DFT results

The (20-1) surface of brezinaite (Cr3S4) in C2/m was studied in DFT (r2SCAN), where its work function equals 4.7 eV.
Ga<sub>2</sub>Te<sub>3</sub> in Imm2 was studied in hybrid DFT (HSE06), where its computed least direct gap equals 1.15 eV.
Within DFT (r2SCAN), BaPd2InSn in P4/nmm is found to have a formation energy of -0.7 eV per atom.
CoMnP<sub>2</sub> in Pmc2<sub>1</sub> was studied in r²SCAN+DMFT at 600 K with a fixed double counting, paramagnetic, with an assumed rate for phonons, where its resistivity at 600 K by DMFT equals 253 μΩ cm.
The (120) face of AlGaN<sub>2</sub> in Pna2<sub>1</sub> was studied in DFT (r2SCAN), where its ionization energy equals 5.8 eV.
Within hybrid DFT (HSE06), AlAg<sub>2</sub>BSe<sub>4</sub> in I-4 is found to have a computed least direct gap of 2.41 eV, a density of 5.39 g/cm³ and an energy above competing phases of 32 meV/atom.
VMg<sub>4</sub>O<sub>5</sub> in I4/m was studied in DFT (r2SCAN), where its volume equals 9 Å³ per atom.
Measurements on SnSr2O4 (Cmce) find an optical gap of 4.6 eV (roughly, at an unstated temperature, by optical absorption). SnSr<sub>2</sub>O<sub>4</sub> in Pbam was studied in hybrid DFT (HSE06), where its computed band gap equals 4.1 eV.